Computed values

KTaO3 (Pm-3m), temperature: 300 | DFT (r2SCAN) | highest principal lattice thermal conductivity (LTC) at 300 K from an r2SCAN phonon BTE calculation: 9.56 W/m·K | isotopically pure average lattice thermal conductivity at 300 K (r2SCAN, BTE): 9.61 W/m·K | four-phonon scattering rate of heat-carrying phonons normalized to their total rate at 300 K (Boltzmann equation, r2SCAN functional): 26.0 % | phonon MFP at 50% of cumulative κ_L at 300 K from the Boltzmann transport equation with r2SCAN: 5.7 nm | aa component of the lattice thermal conductivity tensor at 300 K (BTE with r2SCAN force constants): 9.56 W/m·K | b-axis lattice thermal conductivity at 300 K from the Boltzmann transport equation with r2SCAN: 9.56 W/m·K; vs lab value: thermal conductivity 13.4 W/(m K) (300 K, 3-omega)
MoSCl (F-43m), temperature: 300 | r²SCAN+rVV10 | highest principal lattice thermal conductivity (LTC) at 300 K from an r2SCAN phonon BTE calculation: 7.98 W/m·K | isotopically pure average lattice thermal conductivity at 300 K (r2SCAN, BTE): 8.29 W/m·K | four-phonon scattering rate of heat-carrying phonons normalized to their total rate at 300 K (Boltzmann equation, r2SCAN functional): 2.2 % | phonon MFP at 50% of cumulative κ_L at 300 K from the Boltzmann transport equation with r2SCAN: 71.6 nm | aa component of the lattice thermal conductivity tensor at 300 K (BTE with r2SCAN force constants): 7.98 W/m·K | b-axis lattice thermal conductivity at 300 K from the Boltzmann transport equation with r2SCAN: 7.98 W/m·K
orthorhombic ZnGeN2 (Pna21), temperature: 300, grain: 20 | DFT (r2SCAN) | highest principal lattice thermal conductivity (LTC) at 300 K from an r2SCAN phonon BTE calculation: 68.84 W/m·K | isotopically pure average lattice thermal conductivity at 300 K (r2SCAN, BTE): 70.21 W/m·K | four-phonon scattering rate of heat-carrying phonons normalized to their total rate at 300 K (Boltzmann equation, r2SCAN functional): 3.8 % | phonon MFP at 50% of cumulative κ_L at 300 K from the Boltzmann transport equation with r2SCAN: 463.4 nm | aa component of the lattice thermal conductivity tensor at 300 K (BTE with r2SCAN force constants): 62.43 W/m·K | b-axis lattice thermal conductivity at 300 K from the Boltzmann transport equation with r2SCAN: 64.05 W/m·K
Ruddlesden-Popper barium orthostannate, temperature: 300 | r²SCAN+rVV10 | highest principal lattice thermal conductivity (LTC) at 300 K from an r2SCAN phonon BTE calculation: 7.22 W/m·K | isotopically pure average lattice thermal conductivity at 300 K (r2SCAN, BTE): 6.65 W/m·K | four-phonon scattering rate of heat-carrying phonons normalized to their total rate at 300 K (Boltzmann equation, r2SCAN functional): 8.0 % | phonon MFP at 50% of cumulative κ_L at 300 K from the Boltzmann transport equation with r2SCAN: 48.7 nm | aa component of the lattice thermal conductivity tensor at 300 K (BTE with r2SCAN force constants): 7.22 W/m·K | b-axis lattice thermal conductivity at 300 K from the Boltzmann transport equation with r2SCAN: 7.22 W/m·K
monoclinic AgCuSiTe3 (Cc), temperature: 300 | DFT (r2SCAN) | highest principal lattice thermal conductivity (LTC) at 300 K from an r2SCAN phonon BTE calculation: 1.72 W/m·K | isotopically pure average lattice thermal conductivity at 300 K (r2SCAN, BTE): 1.68 W/m·K | four-phonon scattering rate of heat-carrying phonons normalized to their total rate at 300 K (Boltzmann equation, r2SCAN functional): 18.2 % | phonon MFP at 50% of cumulative κ_L at 300 K from the Boltzmann transport equation with r2SCAN: 104.2 nm | aa component of the lattice thermal conductivity tensor at 300 K (BTE with r2SCAN force constants): 1.72 W/m·K | b-axis lattice thermal conductivity at 300 K from the Boltzmann transport equation with r2SCAN: 1.57 W/m·K
AgCuGa2Te2Se2 (C2) | r²SCAN+rVV10 | highest principal lattice thermal conductivity (LTC) at 300 K from an r2SCAN phonon BTE calculation: 2.51 W/m·K
cristobalite-type BAsO4 (I-4), temperature: 300 | DFT (r2SCAN) | highest principal lattice thermal conductivity (LTC) at 300 K from an r2SCAN phonon BTE calculation: 43.72 W/m·K | isotopically pure average lattice thermal conductivity at 300 K (r2SCAN, BTE): 41.40 W/m·K | four-phonon scattering rate of heat-carrying phonons normalized to their total rate at 300 K (Boltzmann equation, r2SCAN functional): 12.5 % | phonon MFP at 50% of cumulative κ_L at 300 K from the Boltzmann transport equation with r2SCAN: 78.1 nm | aa component of the lattice thermal conductivity tensor at 300 K (BTE with r2SCAN force constants): 43.72 W/m·K | b-axis lattice thermal conductivity at 300 K from the Boltzmann transport equation with r2SCAN: 43.72 W/m·K
monoclinic Au3InO6 (gold indium oxide) (C2/m), temperature: 300 | DFT (r2SCAN) | highest principal lattice thermal conductivity (LTC) at 300 K from an r2SCAN phonon BTE calculation: 6.97 W/m·K | isotopically pure average lattice thermal conductivity at 300 K (r2SCAN, BTE): 5.09 W/m·K | four-phonon scattering rate of heat-carrying phonons normalized to their total rate at 300 K (Boltzmann equation, r2SCAN functional): 12.6 % | phonon MFP at 50% of cumulative κ_L at 300 K from the Boltzmann transport equation with r2SCAN: 19.2 nm | aa component of the lattice thermal conductivity tensor at 300 K (BTE with r2SCAN force constants): 5.51 W/m·K | b-axis lattice thermal conductivity at 300 K from the Boltzmann transport equation with r2SCAN: 6.28 W/m·K
rhombohedral ZnAs2Cl2 (R-3m), temperature: 300 | r²SCAN+D4 | highest principal lattice thermal conductivity (LTC) at 300 K from an r2SCAN phonon BTE calculation: 8.51 W/m·K | isotopically pure average lattice thermal conductivity at 300 K (r2SCAN, BTE): 5.81 W/m·K | four-phonon scattering rate of heat-carrying phonons normalized to their total rate at 300 K (Boltzmann equation, r2SCAN functional): 15.0 % | phonon MFP at 50% of cumulative κ_L at 300 K from the Boltzmann transport equation with r2SCAN: 34.7 nm | aa component of the lattice thermal conductivity tensor at 300 K (BTE with r2SCAN force constants): 8.51 W/m·K | b-axis lattice thermal conductivity at 300 K from the Boltzmann transport equation with r2SCAN: 8.51 W/m·K
orthorhombic ZrSn3O8 (zirconium tin oxide) (Pmmm), temperature: 300 | DFT (r2SCAN) | highest principal lattice thermal conductivity (LTC) at 300 K from an r2SCAN phonon BTE calculation: 42.04 W/m·K | isotopically pure average lattice thermal conductivity at 300 K (r2SCAN, BTE): 33.02 W/m·K | four-phonon scattering rate of heat-carrying phonons normalized to their total rate at 300 K (Boltzmann equation, r2SCAN functional): 4.0 % | phonon MFP at 50% of cumulative κ_L at 300 K from the Boltzmann transport equation with r2SCAN: 69.1 nm | aa component of the lattice thermal conductivity tensor at 300 K (BTE with r2SCAN force constants): 27.22 W/m·K | b-axis lattice thermal conductivity at 300 K from the Boltzmann transport equation with r2SCAN: 26.32 W/m·K
tetragonal MgAl2SiAs4 (I-4), temperature: 300 | DFT (r2SCAN) | highest principal lattice thermal conductivity (LTC) at 300 K from an r2SCAN phonon BTE calculation: 37.06 W/m·K | isotopically pure average lattice thermal conductivity at 300 K (r2SCAN, BTE): 35.72 W/m·K | four-phonon scattering rate of heat-carrying phonons normalized to their total rate at 300 K (Boltzmann equation, r2SCAN functional): 10.8 % | phonon MFP at 50% of cumulative κ_L at 300 K from the Boltzmann transport equation with r2SCAN: 327.8 nm | aa component of the lattice thermal conductivity tensor at 300 K (BTE with r2SCAN force constants): 37.06 W/m·K | b-axis lattice thermal conductivity at 300 K from the Boltzmann transport equation with r2SCAN: 37.06 W/m·K
luzonite-type In3GaAs4 (P-43m) | r²SCAN+rVV10 | highest principal lattice thermal conductivity (LTC) at 300 K from an r2SCAN phonon BTE calculation: 18.07 W/m·K
rhombohedral TlScSe2 (thallium scandium selenide) (R-3m), temperature: 300 | DFT (r2SCAN) | highest principal lattice thermal conductivity (LTC) at 300 K from an r2SCAN phonon BTE calculation: 1.57 W/m·K | isotopically pure average lattice thermal conductivity at 300 K (r2SCAN, BTE): 1.34 W/m·K | four-phonon scattering rate of heat-carrying phonons normalized to their total rate at 300 K (Boltzmann equation, r2SCAN functional): 25.0 % | phonon MFP at 50% of cumulative κ_L at 300 K from the Boltzmann transport equation with r2SCAN: 3.3 nm | aa component of the lattice thermal conductivity tensor at 300 K (BTE with r2SCAN force constants): 1.57 W/m·K | b-axis lattice thermal conductivity at 300 K from the Boltzmann transport equation with r2SCAN: 1.57 W/m·K
CsRbBiSb (P212121), temperature: 300 | r²SCAN+rVV10 | highest principal lattice thermal conductivity (LTC) at 300 K from an r2SCAN phonon BTE calculation: 0.37 W/m·K | isotopically pure average lattice thermal conductivity at 300 K (r2SCAN, BTE): 0.27 W/m·K | four-phonon scattering rate of heat-carrying phonons normalized to their total rate at 300 K (Boltzmann equation, r2SCAN functional): 13.0 % | phonon MFP at 50% of cumulative κ_L at 300 K from the Boltzmann transport equation with r2SCAN: 9.4 nm | aa component of the lattice thermal conductivity tensor at 300 K (BTE with r2SCAN force constants): 0.21 W/m·K | b-axis lattice thermal conductivity at 300 K from the Boltzmann transport equation with r2SCAN: 0.37 W/m·K
B3 aluminum antimonide, temperature: 300 | DFT (r2SCAN) | highest principal lattice thermal conductivity (LTC) at 300 K from an r2SCAN phonon BTE calculation: 61.50 W/m·K | isotopically pure average lattice thermal conductivity at 300 K (r2SCAN, BTE): 65.04 W/m·K | four-phonon scattering rate of heat-carrying phonons normalized to their total rate at 300 K (Boltzmann equation, r2SCAN functional): 23.7 % | phonon MFP at 50% of cumulative κ_L at 300 K from the Boltzmann transport equation with r2SCAN: 343.2 nm | aa component of the lattice thermal conductivity tensor at 300 K (BTE with r2SCAN force constants): 61.50 W/m·K | b-axis lattice thermal conductivity at 300 K from the Boltzmann transport equation with r2SCAN: 61.50 W/m·K; vs lab value: thermal conductivity 60 W/(m K) (sphalerite, 300 K)
rhombohedral ZnSi2Se (R3m), temperature: 300, grain: 20 | DFT (r2SCAN) | highest principal lattice thermal conductivity (LTC) at 300 K from an r2SCAN phonon BTE calculation: 24.97 W/m·K | isotopically pure average lattice thermal conductivity at 300 K (r2SCAN, BTE): 24.06 W/m·K | four-phonon scattering rate of heat-carrying phonons normalized to their total rate at 300 K (Boltzmann equation, r2SCAN functional): 11.5 % | phonon MFP at 50% of cumulative κ_L at 300 K from the Boltzmann transport equation with r2SCAN: 78.3 nm | aa component of the lattice thermal conductivity tensor at 300 K (BTE with r2SCAN force constants): 24.97 W/m·K | b-axis lattice thermal conductivity at 300 K from the Boltzmann transport equation with r2SCAN: 24.97 W/m·K
α-lithium aluminate (R-3m), temperature: 300, grain: 20 | r²SCAN+rVV10 | highest principal lattice thermal conductivity (LTC) at 300 K from an r2SCAN phonon BTE calculation: 33.09 W/m·K | isotopically pure average lattice thermal conductivity at 300 K (r2SCAN, BTE): 27.05 W/m·K | four-phonon scattering rate of heat-carrying phonons normalized to their total rate at 300 K (Boltzmann equation, r2SCAN functional): 14.2 % | phonon MFP at 50% of cumulative κ_L at 300 K from the Boltzmann transport equation with r2SCAN: 17.4 nm | aa component of the lattice thermal conductivity tensor at 300 K (BTE with r2SCAN force constants): 33.09 W/m·K | b-axis lattice thermal conductivity at 300 K from the Boltzmann transport equation with r2SCAN: 33.09 W/m·K; vs lab value: LiAlO2 (P41212): thermal conductivity 13.5 W/(m K) (300 K, experimental value quoted from Ortiz et al.)
tetragonal Cu2BeGeSe4 (I-4), temperature: 300 | DFT (r2SCAN) | highest principal lattice thermal conductivity (LTC) at 300 K from an r2SCAN phonon BTE calculation: 8.04 W/m·K | isotopically pure average lattice thermal conductivity at 300 K (r2SCAN, BTE): 8.08 W/m·K | four-phonon scattering rate of heat-carrying phonons normalized to their total rate at 300 K (Boltzmann equation, r2SCAN functional): 12.4 % | phonon MFP at 50% of cumulative κ_L at 300 K from the Boltzmann transport equation with r2SCAN: 138.9 nm | aa component of the lattice thermal conductivity tensor at 300 K (BTE with r2SCAN force constants): 7.94 W/m·K | b-axis lattice thermal conductivity at 300 K from the Boltzmann transport equation with r2SCAN: 7.94 W/m·K
2H-MoSe2 (P63/mmc) | r²SCAN+rVV10 | highest principal lattice thermal conductivity (LTC) at 300 K from an r2SCAN phonon BTE calculation: 49.07 W/m·K | gain in phonon thermal conductivity at 300 K on removing isotope scattering (r2SCAN with a dispersion correction): 8.4 %
tetragonal TbOCl (terbium oxychloride) (P4/nmm) | DFT (r2SCAN) | highest principal lattice thermal conductivity (LTC) at 300 K from an r2SCAN phonon BTE calculation: 7.63 W/m·K
cubic CdSc2O4 (cadmium scandium oxide) (Fd-3m), temperature: 300 | DFT (r2SCAN) | highest principal lattice thermal conductivity (LTC) at 300 K from an r2SCAN phonon BTE calculation: 13.56 W/m·K | isotopically pure average lattice thermal conductivity at 300 K (r2SCAN, BTE): 13.73 W/m·K | four-phonon scattering rate of heat-carrying phonons normalized to their total rate at 300 K (Boltzmann equation, r2SCAN functional): 4.1 % | phonon MFP at 50% of cumulative κ_L at 300 K from the Boltzmann transport equation with r2SCAN: 60.5 nm | aa component of the lattice thermal conductivity tensor at 300 K (BTE with r2SCAN force constants): 13.56 W/m·K | b-axis lattice thermal conductivity at 300 K from the Boltzmann transport equation with r2SCAN: 13.56 W/m·K
orthorhombic BeGa2GeN4 (Pmn21), temperature: 300 | DFT (r2SCAN) | highest principal lattice thermal conductivity (LTC) at 300 K from an r2SCAN phonon BTE calculation: 70.88 W/m·K | isotopically pure average lattice thermal conductivity at 300 K (r2SCAN, BTE): 76.42 W/m·K | four-phonon scattering rate of heat-carrying phonons normalized to their total rate at 300 K (Boltzmann equation, r2SCAN functional): 1.8 % | phonon MFP at 50% of cumulative κ_L at 300 K from the Boltzmann transport equation with r2SCAN: 271.0 nm | aa component of the lattice thermal conductivity tensor at 300 K (BTE with r2SCAN force constants): 62.53 W/m·K | b-axis lattice thermal conductivity at 300 K from the Boltzmann transport equation with r2SCAN: 69.98 W/m·K
monoclinic YAlSi2O4N2 (C2/c), temperature: 300 | DFT (r2SCAN) | highest principal lattice thermal conductivity (LTC) at 300 K from an r2SCAN phonon BTE calculation: 13.51 W/m·K | isotopically pure average lattice thermal conductivity at 300 K (r2SCAN, BTE): 10.93 W/m·K | four-phonon scattering rate of heat-carrying phonons normalized to their total rate at 300 K (Boltzmann equation, r2SCAN functional): 3.2 % | phonon MFP at 50% of cumulative κ_L at 300 K from the Boltzmann transport equation with r2SCAN: 54.7 nm | aa component of the lattice thermal conductivity tensor at 300 K (BTE with r2SCAN force constants): 10.33 W/m·K | b-axis lattice thermal conductivity at 300 K from the Boltzmann transport equation with r2SCAN: 9.57 W/m·K
tetragonal BeGeP2 (P-4m2) | DFT (r2SCAN) | highest principal lattice thermal conductivity (LTC) at 300 K from an r2SCAN phonon BTE calculation: 96.76 W/m·K | relative increase in r²SCAN κ_lat at T = 300 K on removing phonon-isotope scattering: 34.1 %
kawazulite (Bi2Te2Se), temperature: 300 | r²SCAN+rVV10 | highest principal lattice thermal conductivity (LTC) at 300 K from an r2SCAN phonon BTE calculation: 2.56 W/m·K | isotopically pure average lattice thermal conductivity at 300 K (r2SCAN, BTE): 1.95 W/m·K | four-phonon scattering rate of heat-carrying phonons normalized to their total rate at 300 K (Boltzmann equation, r2SCAN functional): 8.3 % | phonon MFP at 50% of cumulative κ_L at 300 K from the Boltzmann transport equation with r2SCAN: 42.3 nm | aa component of the lattice thermal conductivity tensor at 300 K (BTE with r2SCAN force constants): 2.56 W/m·K | b-axis lattice thermal conductivity at 300 K from the Boltzmann transport equation with r2SCAN: 2.56 W/m·K; vs lab value: thermal conductivity 1.26 W/(m K) (in the basal plane, 300 K, less the electrons' part, lattice part)
triclinic Cs2Li2SnO4 (cesium lithium tin oxide) (P-1), temperature: 300 | DFT (r2SCAN) | highest principal lattice thermal conductivity (LTC) at 300 K from an r2SCAN phonon BTE calculation: 0.98 W/m·K | isotopically pure average lattice thermal conductivity at 300 K (r2SCAN, BTE): 0.87 W/m·K | four-phonon scattering rate of heat-carrying phonons normalized to their total rate at 300 K (Boltzmann equation, r2SCAN functional): 15.0 % | phonon MFP at 50% of cumulative κ_L at 300 K from the Boltzmann transport equation with r2SCAN: 7.8 nm | aa component of the lattice thermal conductivity tensor at 300 K (BTE with r2SCAN force constants): 0.93 W/m·K | b-axis lattice thermal conductivity at 300 K from the Boltzmann transport equation with r2SCAN: 0.86 W/m·K
monoclinic gallium telluride (C2/m) | r²SCAN+rVV10 | highest principal lattice thermal conductivity (LTC) at 300 K from an r2SCAN phonon BTE calculation: 10.20 W/m·K
Pd3SnO8 (Pmn21) | DFT (r2SCAN) | highest principal lattice thermal conductivity (LTC) at 300 K from an r2SCAN phonon BTE calculation: 56.34 W/m·K
G-La2Si2O7 (P21/c), temperature: 300 | DFT (r2SCAN) | highest principal lattice thermal conductivity (LTC) at 300 K from an r2SCAN phonon BTE calculation: 1.62 W/m·K | isotopically pure average lattice thermal conductivity at 300 K (r2SCAN, BTE): 1.47 W/m·K | four-phonon scattering rate of heat-carrying phonons normalized to their total rate at 300 K (Boltzmann equation, r2SCAN functional): 9.4 % | phonon MFP at 50% of cumulative κ_L at 300 K from the Boltzmann transport equation with r2SCAN: 10.5 nm | aa component of the lattice thermal conductivity tensor at 300 K (BTE with r2SCAN force constants): 1.31 W/m·K | b-axis lattice thermal conductivity at 300 K from the Boltzmann transport equation with r2SCAN: 1.47 W/m·K
tetragonal Be2GeO4 (I-42d), temperature: 300 | DFT (r2SCAN) | highest principal lattice thermal conductivity (LTC) at 300 K from an r2SCAN phonon BTE calculation: 51.04 W/m·K | isotopically pure average lattice thermal conductivity at 300 K (r2SCAN, BTE): 54.90 W/m·K | four-phonon scattering rate of heat-carrying phonons normalized to their total rate at 300 K (Boltzmann equation, r2SCAN functional): 1.9 % | phonon MFP at 50% of cumulative κ_L at 300 K from the Boltzmann transport equation with r2SCAN: 124.0 nm | aa component of the lattice thermal conductivity tensor at 300 K (BTE with r2SCAN force constants): 51.04 W/m·K | b-axis lattice thermal conductivity at 300 K from the Boltzmann transport equation with r2SCAN: 51.04 W/m·K
BiGaGe2Te6 (R3), temperature: 300 | r²SCAN+rVV10 | highest principal lattice thermal conductivity (LTC) at 300 K from an r2SCAN phonon BTE calculation: 1.45 W/m·K | isotopically pure average lattice thermal conductivity at 300 K (r2SCAN, BTE): 1.15 W/m·K | four-phonon scattering rate of heat-carrying phonons normalized to their total rate at 300 K (Boltzmann equation, r2SCAN functional): 5.0 % | phonon MFP at 50% of cumulative κ_L at 300 K from the Boltzmann transport equation with r2SCAN: 42.0 nm | aa component of the lattice thermal conductivity tensor at 300 K (BTE with r2SCAN force constants): 1.45 W/m·K | b-axis lattice thermal conductivity at 300 K from the Boltzmann transport equation with r2SCAN: 1.45 W/m·K
trigonal Te3S (P3121), temperature: 300 | r²SCAN+rVV10 | highest principal lattice thermal conductivity (LTC) at 300 K from an r2SCAN phonon BTE calculation: 1.63 W/m·K | isotopically pure average lattice thermal conductivity at 300 K (r2SCAN, BTE): 1.11 W/m·K | four-phonon scattering rate of heat-carrying phonons normalized to their total rate at 300 K (Boltzmann equation, r2SCAN functional): 8.3 % | phonon MFP at 50% of cumulative κ_L at 300 K from the Boltzmann transport equation with r2SCAN: 17.6 nm | aa component of the lattice thermal conductivity tensor at 300 K (BTE with r2SCAN force constants): 0.84 W/m·K | b-axis lattice thermal conductivity at 300 K from the Boltzmann transport equation with r2SCAN: 0.84 W/m·K